Computed values

When Cu8Be15Ga8AlTe32 (P-4) is calculated with HSEsol, the mean atomic volume is 24.6 Å³ per atom.

When ScHf₂N₃ (Immm) is calculated with r2SCAN meta-GGA, the mean atomic volume is 11.5 Å³ per atom.

When Mg₂ZrIr₃ (Cmmm) is calculated with r2SCAN meta-GGA, the mean atomic volume is 15.8 Å³ per atom.

We ran r2SCAN meta-GGA on CuPSe (Pnma) and found that its mean atomic volume is 19.3 Å³ per atom.

When Ba3GaO5 (I4/mcm) is calculated with r2SCAN meta-GGA, the mean atomic volume is 17.2 Å³ per atom.

We ran r2SCAN meta-GGA on Ba₃Ir₂Zn₇ (I4/mmm) and found that its mean atomic volume is 26.3 Å³ per atom.

When Hf8Sn7GeO32 (Fmmm) is calculated with r²SCANh, the mean atomic volume is 12.1 Å³ per atom.

We ran r2SCAN meta-GGA on Hf₂₃IrN₁₂ (Pmm2) (NSP calculation) and found that its mean atomic volume is 15.2 Å³ per atom.

When Sr16Rh8Ta7NbO48 (I4/m) is calculated with r²SCANh, the mean atomic volume is 12.4 Å³ per atom.

We ran r2SCAN meta-GGA on MgCoAl₄ (Cmcm) and found that its mean atomic volume is 15.5 Å³ per atom.

Measurements on BaCu2O2 (I41/amd) find a volume of 16.48 Å³/atom (diffraction). We ran r²SCAN+rVV10 on BaCu₂O₂ (I4₁/amd) and found that its mean atomic volume is 16.2 Å³ per atom.

Experiment gives Na4SiO4 (P-1) a volume of 12.71 Å³/atom (diffraction). We ran r²SCANh on sodium orthosilicate (Na₄SiO₄) (P1̄) and found that its mean atomic volume is 12.5 Å³ per atom.